First-principles data

r2SCAN run on Mo2SiGe (space group Pmmm) finished: density of states within about 0.2 eV of the Fermi level = 0.760 states/eV per atom, mean Fermi velocity = 5.535 10⁵ m/s, Drude plasma energy (mean over directions) = 7.549 eV, resistivity times mean free path, ρλ (mean over directions) = 5.887 10⁻¹⁶ Ω m²
PBEsol run on AuPdTi6 (space group Pm-3, no. 200) finished: energy of formation = -0.4 eV/atom
SevenNet-0 (machine-learned potential) run on HfK2Cl2I4 (space group C2/m, no. 12), -1.2% uniaxial strain parallel to [001] finished: energy relative to the unstrained cell = 0.237 meV/atom, uniaxial stress, positive in tension = -0.161 GPa
PBEsol run on NiW2 (space group Cmmm, no. 65) finished: density of states within about 0.2 eV of the Fermi level = 0.721 states/eV per atom, shear modulus (Hill average) = 96.23 GPa, Young's modulus (Hill average) = 260.0 GPa, Poisson's ratio (Hill average) = 0.351, longitudinal speed of sound in a polycrystal = 4.971 km/s, transverse speed of sound in a polycrystal = 2.382 km/s
PET-OMat-S (machine-learned potential) run on ZnHf2N (space group P63/mmc, no. 194), at 6 gigapascals (remark: without LO-TO splitting) finished: top optical phonon = 557 cm-1
PBEsol run on molybdenum diarsenide (space group C2/m, no. 12) finished: volume = 17 Å³/atom; vs experiment: MoAs2 (C2): volume 16.77 Å³/atom (diffraction)
PBEsol run on Cu2RhMg (space group I4/mmm, no. 139) finished: elastic Debye temperature = 317.9 K
rVV10 run on gray arsenic (space group R-3m, no. 166), uniaxial strain ∥ [11-20]: -3%, transverse dimensions constant finished: density of states within about 0.2 eV of the Fermi level = 0.124 states/eV per atom, energy relative to the unstrained cell = 8.419 meV/atom, uniaxial stress, positive in tension = -3.839 GPa
M05 run on Zn2Mg2S3Te (space group R3m, no. 160) finished: calculated band gap = 2.2 eV
LDA+U run on SnVAsO6 (space group P312) (remark: not the ground state) finished: density of states within about 0.2 eV of the Fermi level = 0.074 states/eV per atom, spin polarisation near the Fermi level = 96.75 %, largest spin moment on one atom = 1.833 μB
OFR2 run on Au4ScZr3 (space group I4mm, no. 107) finished: density of states within about 0.2 eV of the Fermi level = 0.607 states/eV per atom
PBEsol run on AgIn5S4Se4 (space group P-42m) finished: elastic constant C33 = 36.16 GPa, elastic constant C44 = 17.85 GPa, Poisson's ratio (Hill average) = 0.290, longitudinal speed of sound in a polycrystal = 3.127 km/s, transverse speed of sound in a polycrystal = 1.701 km/s, elastic Debye temperature = 189.7 K